C15 HfCo2: calculated and measured properties

Lattice constant a
- experiment: 6.896 Å (C15, 298 K)
- experiment: 6.918 Å (C15 Cu2Mg type)
- experiment: 6.908 Å (MgCu2 type)
- experiment: 6.898 Å (diffraction)
- calculated, optB88-vdW: 6.839 Å
- calculated, RPBE: 6.95 Å
- calculated, GGA-PBE: 6.883 Å
- calculated, rev-vdW-DF2: 6.81 Å
- calculated, optB86b-vdW: 6.816 Å
- calculated, r²SCANh: 6.924 Å
- calculated, DFT-LDA: 6.7 Å
- calculated, BLYP: 6.964 Å
- calculated, revTPSS: 6.792 Å
- calculated, GGA-PBEsol: 6.768 Å
- calculated, rVV10: 6.893 Å
- calculated, revPBE+D3: 6.793 Å
- calculated, r²SCAN: 6.89 Å
- calculated, OFR2: 6.818 Å

Volume
- experiment: 13.68 Å³/atom (diffraction)
- calculated, r²SCANh: 13.83 Å³/atom
- calculated, HSE06+D3: 13.54 Å³/atom
- calculated, PET-OMat (a learned potential that was trained on PBE), at its own relaxed structure and not DFT's: 13.46 Å³/atom
- calculated, PET-OMATPES (a learned potential that was trained on r²SCAN), at its own relaxed structure and not DFT's: 13.59 Å³/atom
- calculated, r²SCAN0: 15.15 Å³/atom
- calculated, r²SCAN-L: 13.87 Å³/atom
- calculated, HSE: 14.91 Å³/atom
- calculated, vdW-DF2: 14.38 Å³/atom
- calculated, DFT-LDA: 12.53 Å³/atom
- calculated, vdW-DF3-opt2: 13.11 Å³/atom
- calculated, GGA-PBE: 13.6 Å³/atom
- calculated, r²SCAN: 13.63 Å³/atom
- calculated, PBE0: 14.91 Å³/atom
- calculated, GGA-PBEsol: 12.93 Å³/atom

C11
- experiment: 256 GPa
- calculated, r²SCAN: 280.9 GPa
- calculated, GGA-PBEsol: 306.7 GPa
- calculated, PET-OMat-S (machine-learned potential): 251.2 GPa

Formation energy
- experiment: -118 kJ/mol, or -0.408 eV per atom (formation enthalpy, by direct synthesis calorimetry)
- experiment: -118.2 kJ/mol, or -0.4084 eV/atom (formation enthalpy, 298 K, direct synthesis calorimetry)
- calculated, GGA-PBEsol: -0.407 eV/atom
- calculated, PBE0: -0.176 eV/atom
- calculated, PBE+D3: -0.391 eV/atom
- calculated, HSE: -0.171 eV/atom
- calculated, PET-OMat (a learned potential that was trained on PBE), at its own relaxed structure and not DFT's: -0.375 eV/atom
- calculated, DFT-LDA: -0.455 eV/atom
- calculated, vdW-DF-cx: -0.398 eV/atom
- calculated, AM05: -0.403 eV/atom
- calculated, r²SCAN+rVV10: -0.285 eV/atom
- calculated, r²SCAN: -0.276 eV/atom
- calculated, PET-OMATPES (a learned potential that was trained on r²SCAN), at its own relaxed structure and not DFT's: -0.292 eV/atom
- calculated, GGA-PBE: -0.363 eV/atom
- calculated, r²SCAN+rVV10, corrected for spin-orbit coupling: -0.291 eV/atom
- calculated, revPBE+D3: -0.385 eV/atom

Bulk modulus
- experiment: 167 GPa
- calculated, r²SCAN: 184 GPa
- calculated, PET-OMat-S (machine-learned potential): 169.1 GPa
- calculated, GGA-PBEsol: 192.3 GPa

Debye temperature
- experiment: 368 K (from elastic constants)
- calculated, PET-OMat-S (machine-learned potential): 340.6 K
- calculated, r²SCAN: 380 K
- calculated, GGA-PBEsol: 404.9 K